Computed values

Task: estimate the GGA-PBE result for AlYO3 (space group R32) (ε_[1-100] = -1.2%, uniaxial).
Answer: electron effective mass m* 0.51 m_e

Task: estimate the rVV10 result for MoSeTe (space group P-3m1).
Answer: cell volume per atom 23.9 Å³ per atom

Task: estimate the TPSS result for a freestanding sheet of MoO3 (in-plane ε_xx = ε_yy = +2%).
Answer: IP 8.65 eV

Q: What does rigid-ion Morse (force field) give for Li4TiO4 (space group Cmcm) (+6.75% shear strain between [001] and [010])?
A: The strain energy is 5.993 meV/atom and the shearing stress is 2.813 GPa.

Q: What does SevenNet-0 (machine-learned potential) give for BiNaO3 (space group R3c) (initial symmetry: Cc (No. 9))?
A: The energy difference ΔE with respect to the R-3c phase is -12.46 meV/atom.

Q: What does GGA-PBE give for WSnO5 (space group Pm)?
A: The directionally averaged hole effective mass (harmonic mean) is 2.038 m_e.

Q: What does r²SCAN give for Sb2IrCoO6 (space group P4mm)?
A: The density of states N(E) averaged over approximately E_F ± 0.2 eV is 0.543 states/eV per atom, the spin polarization ratio near the Fermi energy is -68.92 % and the highest spin moment of any atom is 2.702 μ_B.

Task: estimate the GGA-PBEsol result for TiSe (space group P63/mmc) (constrained to the TiS lattice).
Answer: density of states N(E) averaged over approximately E_F ± 0.2 eV 0.470 states/eV per atom

Q: What does GGA-PBEsol give for NbNaO2S (space group P4/mmm)?
A: The minimum optical phonon frequency ω_min at the Γ point (imaginary modes negative) is -191.7 cm^-1.

Task: estimate the AM05 result for Pd2ThSi2 (space group I4/mmm) (biaxial ε_∥ = +2.4%, (001) plane).
Answer: cell volume per atom 17.8 Å³ per atom

Q: What does PBEsol+D3(BJ) give for PbCsI2Br perovskite (space group P4/mmm)?
A: The electron effective mass m* is 0.14 m_e.

Q: What does r²SCAN+rVV10 give for Pb3ZrTi2O9 (space group Cmm2) (at 7.5 GPa)?
A: The cell volume per atom is 12.6 Å³ per atom.

Task: estimate the GGA-PBE result for AgCuMn2As2 (space group Pm) (-1.5% uniaxial strain along [100]).
Answer: first-shell As bond distance (max.) 2.860 Å and mean transverse strain ε_trans 0.451 %

Task: estimate the GGA-PBEsol result for HgGe4S5 (space group I4/mmm) (constrained to the PbGe4S5 lattice).
Answer: density of states N(E) averaged over approximately E_F ± 0.2 eV 0.162 states/eV per atom

Task: estimate the SevenNet-l3i5 (machine-learned potential) result for InAgS2 (space group Pmn21).
Answer: cell volume per atom 25.8 Å³ per atom
Measurements on InAgS2 (R-3m) find a volume of 19.76 Å³/atom (diffraction).

Q: What does revPBE+SOC give for IrPt3Si4 (space group Pm) (biaxial ε_∥ = +3%, (001) plane)?
A: The density of states N(E) averaged over approximately E_F ± 0.2 eV is 0.260 states/eV per atom.